Computed values

HSEsol predicts that a sheet of MnFeSSe (uniaxial ΔL/L_0 = +2.4% along the in-plane direction orthogonal to a shortest lattice vector) (remark: doubtful) has a net moment of 0.25 μB/atom. r²SCAN predicts that CdZnTe2 [Pmn21] has a lattice constant a of 4.455 Å, a lattice constant b of 7.795 Å, a lattice constant c of 7.319 Å, a density of 5.659 g/cm³, a mean distance to the nearest neighbour of 2.694 Å and a shortest distance from Zn to its first shell of neighbours of 2.643 Å. PET-OMat-S (machine-learned potential) predicts that TaSi6C7 [R3m] has a lowest optical phonon at the zone centre (negative if imaginary) of 63.58 cm⁻¹. LDA predicts that PbSiC2 [P3m1] has a volume of 13.4 Å³/atom. LDA gives FePt2Ni5 [P4/mmm] (+0.75% isotropic strain within the (001) plane) a density of states within about 0.2 eV of the Fermi level of 1.340 states/eV per atom, a spin polarisation near the Fermi level of -52.33 % and a largest spin moment on one atom of 2.882 μB. vdW-DF-cx predicts that AgCuPdSn [Pm] has a density of states within about 0.2 eV of the Fermi level of 0.359 states/eV per atom. LAK predicts that YAl2N3 [P3m1] has a volume of 13.0 Å³/atom. MACE-MPA-0 (machine-learned potential) gives Cr3InN [Pm-3m] a shear modulus (Hill average) of 67.06 GPa, a Young's modulus (Hill average) of 170.0 GPa, an elastic constant C11 of 203.2 GPa, an elastic constant C12 of 81.06 GPa, an elastic constant C44 of 71.37 GPa and a Poisson's ratio (Hill average) of 0.267. SevenNet-l3i5 (machine-learned potential) gives FeCoPd [Pmm2] (remark: doubtful: it relaxed to a cell whose proportions differ from the given one's by over 8%; without LO-TO splitting) a top optical phonon of 312 cm-1. LDA predicts that NaFeAsO4 [Pnma] (remark: not the ground state) has a largest spin moment on one atom of 3.559 μB. PET-MAD-S 1.6 (machine-learned potential) gives zinc blende mercury selenide (+2.4% isotropic strain within the (111) plane) a volume of 30.6 Å³/atom. When unstrained HgSe (F-43m) is measured, the volume is 27.98 Å³/atom (diffraction). MACE-MPA-0 (machine-learned potential) predicts that HfMoN2 [P4/mmm] has a volume of 11.1 Å³/atom. GGA-PBE gives SrCaVO4 [I4mm] a lattice constant a of 3.782 Å, a lattice constant c of 12.45 Å, a density of 4.526 g/cm³ and a mean distance to the nearest neighbour of 2.065 Å. GGA-PBEsol predicts that Nb4C3Ge [P63/mmc] has a density of states within about 0.4 eV of the Fermi level of 0.408 states/eV per atom. RPBE predicts that FeCo2Ni [P4/mmm] (+2% uniaxial strain along [100]) has a net moment of 1.58 μB/atom. PBE0 predicts that LiCoF4 [P21/c] (under uniaxial strain of -1% in the [100] direction) (remark: not the ground state) has a net moment of 0.67 μB/atom. GGA-PBEsol predicts that Co3SeSn2Te [R3m] (-4.5% biaxial strain in the (10-10) plane) has a density of states within about 0.2 eV of the Fermi level of 0.630 states/eV per atom, a spin polarisation near the Fermi level of 7.89 %, a largest spin moment on one atom of 0.218 μB, an energy relative to the unstrained cell of 48.10 meV/atom and a mean in-plane stress, positive in tension of -10.96 GPa. GGA-PBE predicts that HfNb2C3 [C2/m] (ordered C2/m structure with 44% unlike-atom pairs) has an energy of formation of -0.76 eV/atom. r²SCAN predicts that YGe3 [Cmcm] has a longest distance from Ge to its first shell of neighbours of 3.017 Å. HSE06@PBE predicts that Li2TaNbO6 [R3] (+1.6% uniaxial strain along [11-20], other dimensions held) has a calculated smallest direct gap of 5.425 eV. GGA-PBEsol predicts that LaYNb2O8 [C2] ((010) in-plane biaxial strain of +4.5%, no out-of-plane cell relaxation) has a hole mass (harmonic mean over directions) of 1.839 m_e, an energy relative to the unstrained cell of 49.53 meV/atom and a mean in-plane stress, positive in tension of 12.01 GPa. PET-MAD-S 1.6 (machine-learned potential) predicts that B2 CoGa [Pm-3m] (-0.8% uniaxial strain along [111]) has a volume of 11.4 Å³/atom. Experiment gives unstrained CoGa (Pm-3m) a volume of 11.98 Å³/atom (diffraction). r²SCAN gives Zn2SSe [P4/nmm] a volume of 17.6 Å³/atom. GGA-PBE gives AlNb2 [P63/mmc] a density of states within about 0.2 eV of the Fermi level of 0.739 states/eV per atom.